Computed values

r2SCAN gives In4BAs3Sb2 [Cm] a ρ of 5.695 g/cm³, an average nearest-neighbor distance of 2.481 angstrom, a length of lattice vector a of 14.10 angstrom, a cell length b of 4.244 angstrom, a c-axis lattice parameter of 10.41 angstrom and a conventional unit cell angle β of 118.6 °.
LDA gives ordered Si0.5Sn0.5 [Cm] (remark: doubtful: it includes the strain energy of another functional's geometry) a formation energy per atom of 0.26 eV/atom.
r2SCAN gives anatase (TiO2) (+3% [100]/[001] shear strain) a calculated Eg of 2.53 eV. Measurements on unstrained TiO2 (anatase, I41/amd) find a band gap of 3.28 eV (commercial powder, 9 m2/g).
PBEsol predicts that BiSnCu [F-43m] has an average volume per atom of 23.7 Å3/atom.
r2SCAN predicts that ZnSr2O3 [Pnma] ((100) biaxial strain, ε = +2%) has a calculated Eg of 3.12 eV.
PBEsol predicts that InSc3Cd2O8 [R-3m] has a min. optical phonon freq. at Γ (imag. as negative) of 99.88 cm-1, a relative permittivity εr (electronic contribution, averaged over directions) of 4.653, an orientationally averaged refractive index in the long-wavelength limit of 2.157 and a ne − no of 0.011.
r2SCAN predicts that α-NaFeO2-type HfSrN2 has a length of lattice vector a of 3.336 angstrom, a c-axis lattice parameter of 17.71 angstrom, a ρ of 8.585 g/cm³, an average nearest-neighbor distance of 2.345 angstrom, a shortest Sr–neighbor distance in the first coordination shell of 2.627 angstrom and a distance from Sr to its farthest first-shell neighbor of 2.627 angstrom. As measured, HfSrN2 (R-3m) has a = 3.345, c = 17.678 Å (powder X-ray diffraction).
HSE06+BSE predicts that InSc2N3 [Immm] ((010) biaxial strain, ε = -1.6%) has a n_BSE(589 nm) of 3.050.
HSE06 gives Al3RuTa2 [P63/mmc] an electronic DOS in a window of about ±0.4 eV centered on the Fermi energy of 0.498 states/eV per atom.
HSE06 predicts that InAl2Y6Ag3 [Immm] has a calculated Eg of 0.00 eV.
PBEsol predicts that ordered Al0.5In0.5WO4 [P-3m1] (remark: doubtful) has an average electron effective mass of 2.34 m₀.
SCAN gives ordered Mg0.5Cd0.5SnP2 [I-4] (remark: doubtful: it includes the strain energy of another functional's geometry) a formation energy per atom of -0.25 eV/atom.
BEEF-vdW predicts that ScZrY2P2 [Immm] has an average volume per atom of 20.8 Å3/atom.
SevenNet-0 (machine-learned potential) predicts that KScTe2 [R3m] (remark: without LO-TO splitting) has a maximum zone-center phonon frequency (no LO-TO splitting) of 191 cm-1.
PET-OMAD-S (machine-learned potential) predicts that CdZn5STe5 [Cm] has an average volume per atom of 27.4 Å3/atom.
PBEsol predicts that GaMgNiRu [F-43m] (cell parameters taken from RuNiZnGa) has a min. optical phonon freq. at Γ (imag. as negative) of 208.4 cm-1.
r2SCAN predicts that TaZrC [P31m] has a formation energy per atom of -0.62 eV/atom.
r2SCAN gives La4Se3SCl4 [Pm] (+2.4% biaxial strain in the (001) plane) a distance from Cl to its farthest first-shell neighbor of 3.806 angstrom and an εzz (z normal to the (001) plane) of -1.746 %.
mTASK predicts that half-Heusler NaZnSb [F-43m] has an average electron effective mass of 0.06 m₀.
r2SCAN predicts that Pt [R-3m] has a resistivity–mean free path product in the basal plane of 3.797 10⁻¹⁶ Ω m² and a ρ0 × λ (∥ c) of 6.290 10⁻¹⁶ Ω m².
PET-OMat-S (machine-learned potential) predicts that PbSnCu4Te6 [Cm] has an isotropic aggregate VS of 1.495 km/s and an elastic Debye temperature θD of 161.4 K.
PET-MAD-S 1.6 (machine-learned potential) gives AlHf5 [Cmmm] (remark: without LO-TO splitting) a maximum zone-center phonon frequency (no LO-TO splitting) of 253 cm-1.
r2SCAN gives SnZnCu2Se4 [I-42m] (ε_[110] = -0.8%, uniaxial) a min. optical phonon freq. at Γ (imag. as negative) of 59.09 cm-1.
r²SCAN+D3(BJ) gives ScSrBaSbO6 [F-43m] a static k value of 26.5.